Computed values

formula; space group; system; theory; remark; result; lab value
2H-Se₂W; P6₃/mmc; -1% uniaxial strain along [0001]; r2SCAN+D3(BJ); -; "lowest zone-center optical phonon frequency (negative if imaginary) 24.45 cm^-1; lattice thermal conductivity at 300 K, averaged over x, y and z 39.46 W m-1 K-1; in-plane (⊥ c) lattice thermal conductivity at 300 K 57.46 W m-1 K-1; c-axis lattice thermal conductivity at 300 K 3.469 W m-1 K-1; orientation-averaged phonon thermal conductivity at 300 K for isotopically pure material 42.63 W m-1 K-1"; unstrained Se2W (P63/mmc): thermal conductivity 40 W/(m K) (in the basal plane, 295 K, time-domain thermoreflectance), thermal conductivity 2.45 W/(m K) (along c, 295 K, time-domain thermoreflectance)
Cu2MnSiSe4; I-42m; -; PBEsol; -; "C44 31.18 GPa; highest spin moment of any atom 4.166 μ_B; νH 0.352; vL (polycrystal) 4.455 km s⁻¹; vt (polycrystal) 2.127 km s⁻¹; Debye temperature from elastic constants 258.1 K"; -
AgEuFSe; P4/nmm; +2% uniaxial strain along [110]; SOGGA; -; "average DOS within approximately ±0.2 eV of the Fermi level 2.544 states/eV per atom; spin polarization near EF 98.63 %; highest spin moment of any atom 6.588 μ_B; strain energy Es 1.744 meV per atom; tension-positive uniaxial stress 1.546 GPa"; -
yttrium scandium indium nitride (YScIn₂N₄); R3m; -; HSE06; -; calculated bandgap energy 2.20 eV; -
vanadium nitride (VN); P6̄2m; on the lattice of TiN; PBEsol; -; lowest zone-center optical phonon frequency (negative if imaginary) 219.4 cm^-1; -
S₃Se₂Sn₃Te; P3m1; -; HSE06+D3(BJ); -; average DOS within approximately ±0.2 eV of the Fermi level 0.296 states/eV per atom; -
iron aluminum fluoride (FeAlF₅); Immm; -; MN15; -; net magnetization 0.57 μ_B/atom; -
MgRhCuGa; Pmmm; -; PBEsol; -; bulk modulus K 136 GPa; -
chalcopyrite BeN₂Si; -; +0.75% biaxial strain in the (100) plane; HSE06+BSE; -; index of refraction at 589 nm (excitons included) 2.180; -
RbCaH2F; P4/mmm; -0.8% uniaxial strain along [100]; r2SCAN; without LO-TO splitting; top zone-centre optical mode 1186 cm^-1; -
HfS₂Se₂Sn; C2/m; -; r2SCAN+rVV10; doubtful: the gap is so narrow that the bands may be crossed or inverted; calculated smallest direct gap 0.805 eV; -
BiCdPSi; I2₁2₁2₁; -1.2% uniaxial strain along [010]; PET-OMat-S (machine-learned potential); -; volume 27.5 Å³ per atom; -
SiSe2; I-42d; -; LDA; -; calculated bandgap energy 2.26 eV; SiSe2 (phase not stated): band gap 2.4 eV
Be2Al2Si2P5N; P1; -3.6% uniaxial strain along [100]; HSE06; -; calculated smallest direct gap 1.525 eV; -
cadmium mercury fluoride (CdHg₃F₈); Pm; -; r2SCAN; -; volume 12.7 Å³ per atom; -
potassium cesium aluminum silicide (KCsAl₂Si₂); P4mm; -; mBEEF; -; average DOS within approximately ±0.2 eV of the Fermi level 0.117 states/eV per atom; -